Calculated properties

Calculations on Pd₃Na₂O₄ (space group Immm, No. 71) (uniaxial strain ∥ [001]: +2%, transverse dimensions constant) with r2SCAN meta-GGA yield an energy relative to the unstrained structure of 1.746 meV atom⁻¹ and a uniaxial stress (tension positive) of 2.218 GPa. With r2SCAN meta-GGA, we obtain for calcium monotelluride (space group P6₃/mmc, No. 194) (remark: without LO-TO splitting) a highest Γ-point phonon frequency of 251 cm-1. Calculations on cubic aluminium antimonide (shear strain of +2.25% between the [110] and [001] directions) with DFT (PBEsol) (remark: without LO-TO splitting) yield a highest Γ-point phonon frequency of 314 cm-1. When unstrained AlSb (F-43m) is measured, the highest zone-centre phonon is 319 cm⁻¹ (infrared reststrahlen reflectivity). Calculations on SnZnNiCo (space group F4̄3m, No. 216) with DFT-LDA yield a mean density of states in a window of roughly ±0.2 eV centred on E_F of 0.841 states/eV per atom, an avg. Fermi velocity v_F of 3.627 10⁵ m/s and a maximum local spin moment of 0.001 Bohr magnetons. Calculations on Hg₄PbS₄Se (space group R3m, No. 160) (in the CdHg₄S₄Se lattice) with HSE06 hybrid DFT yield a calculated minimum direct band gap of 0.911 eV. Calculations on MgZn3STe2Se (space group Pmm2) with DFT (PBEsol) (remark: doubtful) yield a static k value of 10.3. Calculations on KCl₂F (space group P4/mmm, No. 123) with r2SCAN meta-GGA yield a V/N of 24.4 Å³/atom. Calculations on PbBa₃SbSe₂Br (space group Immm, No. 71) with DFT (PBEsol) yield a transverse elastic wave velocity in the polycrystal of 1.738 km/s and an elastic Debye temperature θ_D of 175.2 K. With DFT (PBEsol), we obtain for Eu10MgCd (space group I4/mmm) a transverse elastic wave velocity in the polycrystal of 1.467 km/s and an elastic Debye temperature θ_D of 147.7 K. Calculations on AuPd₂V (space group P4/mmm, No. 123) (uniaxial [100] strain of +0.75%) with HSE06 hybrid DFT yield a calculated bandgap of 0.00 eV. Calculations on ordered Mg₀.₇₅Zn₀.₂₅Cl₂ (space group C2, No. 5) with DFT (PBEsol) yield a formation energy of -1.66 eV/atom. With PET-OMAD-S (machine-learned potential), we obtain for cadmium(II) oxide (space group R3m, No. 160) a lowest q = 0 optical phonon frequency ν_opt (minus sign if imaginary) of 40.38 cm-1.